| Formula | Space group | Case | Theory | Result | measured |
|---|---|---|---|---|---|
| SrGa2Se2S2 | Cccm | at 600 K | r2SCAN+rVV10 | median v_g of heat-carrying phonons along the direction of lowest κ 1.6 km/s; median relaxation time of heat-carrying phonons along the lowest-κ direction 8.5 ps | - |
| orthorhombic Na2PdSe2 | Cmc2_1 | - | DFT (r2SCAN) | maximum TSM electromechanical coupling k² 0.9 %; maximum e_31,f of a clamped film 0.14 C m⁻²; max. energy harvesting FoM 0.13 GPa | - |
| orthorhombic Li2GeO3 | Cmc2_1 | - | DFT (r2SCAN) | volume 10.6 A^3/atom | volume 10.66 Å³/atom (diffraction) |
| orthorhombic Ba2YInSe5 | Cmc2_1 | at T = 600 K | r2SCAN+rVV10 | cubic anharmonicity of the forces at classical thermal amplitudes as a percentage of the harmonic term 30; four-phonon scattering as a percentage of all scattering of heat-carrying phonons 12; percent of lattice heat conduction due to interband phonon tunneling 20 | - |
| tetragonal SrRu2Ge2 | I4/mmm | - | DFT (r2SCAN) | ħω_p 2.8 eV; Fermi velocity v_F (rms) 0.40 ×10⁶ m/s; Fermi-level density of states g(E_F) summed over spin 0.37 per eV per atom; λ 0.21; transport EPC parameter 0.20; phonon energy at which the cumulative transport electron-phonon coupling reaches half its total 15 meV | - |
| orthorhombic InAlS3 | Cmc2_1 | - | r2SCAN+rVV10 | convex hull distance ΔE_hull 77 meV per atom; cohesive energy of the solid 4.06 eV/atom; calculated density 3.78 g/cm^3 | - |
| rhombohedral GdOF | - | - | DFT (r2SCAN) | shortest Gd–O bond length 2.30 Å; shortest Gd–F bond length 2.47 Å | - |
| trigonal MnS2 | P-3m1 | - | r2SCAN+rVV10 | average on-site IFC (Mn) 196 N/m; average on-site IFC (S) 141 N/m | - |
| tetragonal ThMn2Ge2 | I4/mmm | - | DFT (r2SCAN) | phonon cutoff frequency 256 cm^-1; average phonon frequency ⟨ω⟩ 161 cm^-1; Debye temperature from the first moment of the phonon density of states 310 K; width of the largest phonon bandgap 0 cm^-1; energy of zero-point lattice vibrations 30.0 meV per atom; specific isochoric heat capacity c_v at T = 298 K 0.242 kJ/(kg K) | - |
| orthorhombic MgB4 | Pnma | - | hybrid DFT (HSE06) | optical dielectric constant 9.91; RI 3.15; Δn 0.535; below-bandgap Fresnel reflectance 0.268; electronic part of the polarisability (α_el) 7.93 Å³ per formula unit | - |
| tetragonal KGa3 | I-4m2 | at T = 300 K | DFT (r2SCAN) | phonon thermal conductivity (κ_ph) 1.3 W/m·K; isotopically pure κ_ph 1.3 W/m·K; lattice contribution to the thermal conductivity with 100 nm grains 1.0 W/m·K; phonon thermal diffusivity 0.79 mm²/s; constant-volume heat capacity 1.67 MJ/(m³ K); heat-capacity-weighted anharmonic linewidth-to-frequency ratio in percent 2.9 | - |
| monoclinic LiOH·H2O | C2/m | - | r2SCAN and r2SCAN+rVV10 | highest polar longitudinal optical phonon frequency 3736 cm^-1 | - |